Simulation summary

formula, space group, system, observed, functional, remark, result
MnP-type PdSi (010) surface, Pnma, thickness t = 6.9 Å, -, DFT-PBEsol, -, surface formation energy 1.62 J m-2
B33 ZrNi, Cmcm, "(001) surface, 10.2 Å film", -, DFT-PBEsol, doubtful: it includes the strain energy of another functional's geometry, surface formation energy 2.35 J m-2
TaNbO5, P2/m, "vanadium atom occupying a tantalum lattice site, substituted fraction x = 1/4", -, DFT-PBEsol, -, substitution energy E_sub 2.53 eV
Mg3HgZn4S8, R3m, -, -, DFT-PBEsol, -, electron band mass 0.17 m0
h-GaTe, -, -, "GaTe (P63/mmc): smallest direct gap 1.45 eV (film, optical transmission)", PBE+D3, -, theoretical band gap 0.15 eV
HfPt2Se2S3Te, Cm, -, -, PET-OMAD-S (machine-learned potential), doubtful: it includes the strain energy of another functional's geometry, E_f -0.67 eV atom⁻¹
MnNiP (010) surface, Pnma, thickness t = 5.2 Å, -, DFT-PBE, -, work function Φ 4.61 eV
InGaO3, R-3, -, InGaO3 (P63/mmc): volume 11.42 Å³/atom (diffraction), MACE-MPA-0 (machine-learned potential), -, volume per atom 11.5 Å³ per atom
ordered Ga0.5Al0.5P (11-20) surface, P3m1, thickness t = 9.7 Å, -, DFT-r2SCAN, -, ionization energy 5.90 eV
Sb2Se3, Pnma, "ultrathin sheet, thickness of 2 layers", Sb2Se3 (Pnma): electron affinity 4.15 eV, DFT (LDA), -, EA 4.46 eV
L21 Ni2MgSn, -, -, -, DFT-PBEsol, -, theoretical band gap 0.00 eV
LuAl3, P63/mmc, -, "LuAl3 (Pm-3m): band gap 0 eV (a metal, no gap)", BLYP, -, theoretical band gap 0.00 eV
orthorhombic perovskite BaZrS3, -, "neutral missing sulfur atom (next to 1 Zr), calculated in a cell of 40 atoms", "undoped BaZrS3 (distorted perovskite, Pnma): band gap 1.85 eV (ceramic, optical measurement)", DFT-r2SCAN, "doubtful: the moment doesn't fit the electron count, so bands are partly filled on this k-mesh", theoretical largest eigenvalue gap in the neighborhood of the Fermi level 1.105 eV; theoretical HOMO-LUMO gap 0.000 eV
ZnAlInSe4, I-4, -, -, DFT (LDA), -, volume per atom 24.2 Å³ per atom
δ-TiH2, Fm-3m, -, -, TPSS, -, density of states within about 0.4 eV of the Fermi energy 0.467 states/eV per atom
Ge2SiN4, Cc, "neutral missing germanium atom (site 2 of 2), relative to the pure elements, supercell of 28 atoms", -, DFT-PBEsol, doubtful: it includes the strain energy of another functional's geometry, formation enthalpy 8.28 eV